crystal; space group; system; theory; remark; result; measured
SrHSCl; P6₃mc; -; HLE16; -; theoretical band gap Eg 5.75 eV; -
CaSc2HfO6; R-3; -; GGA-PBEsol; -; bulk elastic modulus 109 GPa; -
HfNb₃C₂N₂; Pmmm; -; HSE12; -; theoretical band gap Eg 0.00 eV; -
MgSn₂; C2/c; cell parameters taken from MgIn₂; r²SCAN; -; "density of states within about 0.2 eV of the Fermi energy 0.441 states/eV per atom; orientationally averaged unscreened plasma frequency 7.063 eV; ρ0λ averaged over transport directions 10.29 10⁻¹⁶ Ω m²"; -
TaPd2; I4/mmm; -; N12; -; cell volume per atom 15.6 Å3/atom; TaPd2 (Immm): volume 15.36 Å³/atom (diffraction)
CaPdAuP₂; I-4m2; -; r²SCAN; -; "300 K lattice-scattering resistivity in the basal plane 65.13 μΩ cm; phonon-limited electrical resistivity ρc at room temperature 40.77 μΩ cm; electron-phonon coupling parameter 0.890; electronic mean free path ℓ at room temperature 3.810 nm"; -
SnZnS₂; P6₃mc; -; rVV10; -; theoretical band gap Eg 0.48 eV; -
wurtzite ZnSe; P6₃mc; ε_biax = -1.5% in the (10-10) plane; HISS; -; theoretical smallest direct gap 2.957 eV; unstrained ZnSe (wurtzite, P63mc): band gap 2.8 eV
CaLa₂SnO; P4/mmm; -; SevenNet-l3i5 (machine-learned potential); -; cell volume per atom 25.0 Å3/atom; -
MgYCu₂; Fm-3m; -; WC; -; "density of states within about 0.2 eV of the Fermi energy 0.790 states/eV per atom; mean Fermi speed 4.609 10⁵ m/s"; -
FeRh₂In; R-3m; -; DFT-LDA; not the ground state; "density of states within about 0.4 eV of the Fermi energy 1.199 states/eV per atom; highest spin moment of any atom 3.160 μB"; -
PtAu₅; C2/m; at 4 GPa; GGA-PBEsol; without LO-TO splitting; highest phonon wavenumber at q = 0 (without LO–TO splitting) 173 cm^-1; -